Calculated properties

1. VO2 (space group I4/mmm, no. 139): PET-OMat-S (machine-learned potential) volume 24.8 Å³ per atom; vs lab value: VO2 (P21/c): volume 9.79 Å³/atom (diffraction)
2. MgZnZr4O10 (space group Amm2, no. 38): DFT (LDA) volume 13.2 Å³ per atom
3. ordered MnS0.5Se0.5 (space group P-6m2, no. 187), +2% uniaxial strain parallel to [1-100]: DFT-PBEsol volume 16.1 Å³ per atom
4. TiSSe (space group P3m1): PBE+D3(BJ) volume 19.6 Å³ per atom
5. CrMoC2 (space group Pmm2, no. 25): SevenNet-l3i5 (machine-learned potential) volume 9.5 Å³ per atom
6. Sc2InGaO6 (space group R3): DFT-r2SCAN volume 11.5 Å³ per atom
7. Ba2FeNbO6 (space group P4/mmm, no. 123), +3.6% uniaxial strain parallel to [001]: PET-OMat-S (machine-learned potential) (remark: not the ground state) volume 14.3 Å³ per atom
8. ordered Ta0.5Nb0.5C (space group P4/mmm, no. 123), +0.75% uniaxial strain parallel to [110]: PET-OMat-S (machine-learned potential) volume 11.4 Å³ per atom
9. ordered In0.75Ga0.25Te (space group I422, no. 97), +2.25% (001) biaxial strain: DFT (LDA) volume 29.3 Å³ per atom
10. AuBiNF (space group P3m1, no. 156): PBE+D3(BJ) volume 18.7 Å³ per atom
11. ordered Ge0.5Si0.5O2 (space group Fmmm, no. 69), at 12 gigapascals: MACE-MPA-0 (machine-learned potential) volume 17.9 Å³ per atom
12. PtBrCl (space group Cc, no. 9), +1% (010) biaxial strain: rev-vdW-DF2 volume 25.5 Å³ per atom